DFT results

Pd-Au compound PdAu2 (I4/mmm) / EAM (force field) / volume per atom 16.2 Å³/atom
Sn2W2S4Te3Se (P3m1) / rVV10 / volume per atom 24.9 Å³/atom
fcc Ag / PET-OMat-S (machine-learned potential) / volume per atom 17.9 Å³/atom [observed: volume 17.05 Å³/atom (293 K, diffraction)]
hcp Al (P63/mmc) / revPBE+D3(BJ) / volume per atom 15.5 Å³/atom [observed: Al (Fm-3m): volume 16.41 Å³/atom (diffraction)]
FeB-type YNi (Pnma) / DFT (PBEsol) / volume per atom 19.3 Å³/atom [observed: volume 20.34 Å³/atom (diffraction)]
hafnium tin oxide HfSnO4 (Cmmm) / SevenNet-0 (machine-learned potential) / volume per atom 12.7 Å³/atom
indium aluminum nitride InAl5N6 (Cm) / PET-MAD-S 1.6 (machine-learned potential) / volume per atom 11.2 Å³/atom
TiSiO4 (F-43m) / rigid-ion Morse (force field) / volume per atom 20.0 Å³/atom
Cd3Br4Cl2 (P-1) / PET-OMat-S+D3(BJ) (machine-learned potential) / volume per atom 28.1 Å³/atom
bcc Hg / WC / volume per atom 24.4 Å³/atom [observed: Hg (P21/c): volume 45.13 Å³/atom (diffraction)]
Al2In3P4Sb (Cm) / PET-OMat-S+D3(BJ) (machine-learned potential) / volume per atom 24.7 Å³/atom
W-Re compound W5Re2 (C2/m) / PET-OMat-S (machine-learned potential) / volume per atom 15.9 Å³/atom
BN (P-6m2) / rev-vdW-DF2 / volume per atom 8.8 Å³/atom [observed: BN (F-43m): volume 5.91 Å³/atom (diffraction)]
Ni-Pt compound NiPt (C2/m) / DFT (PBE) / volume per atom 13.4 Å³/atom
cesium strontium bromide CsSrBr3 (Cm) / PET-MAD-S 1.6 (machine-learned potential) (remark: doubtful) / volume per atom 42.5 Å³/atom
WTaCN (Cm) / DFT (PBE) / volume per atom 10.8 Å³/atom
TiSn2SiO8 (Immm) / SevenNet-l3i5 (machine-learned potential) / volume per atom 10.9 Å³/atom
θ-TaN / r2SCAN meta-GGA / volume per atom 10.8 Å³/atom [observed: volume 10.78 Å³/atom (diffraction)]
ordered CdS0.5Se0.5 (P4/mmm) / DFT (PBEsol) / volume per atom 21.1 Å³/atom
ordered Mg0.5Cd0.5Se (I-42d) / PBE+D3 / volume per atom 27.6 Å³/atom
L12 PdCu3 / DFT (PBE) / volume per atom 12.8 Å³/atom [observed: volume 12.56 Å³/atom (diffraction)]
Cu2ScN2Cl (P-6m2) / r2SCAN meta-GGA / volume per atom 12.9 Å³/atom
ST12 Ge / Tersoff (force field) / volume per atom 21.8 Å³/atom [observed: volume 20.45 Å³/atom (diffraction)]
TiSi (Cmmm) / PET-OMAD-S (machine-learned potential) / volume per atom 14.1 Å³/atom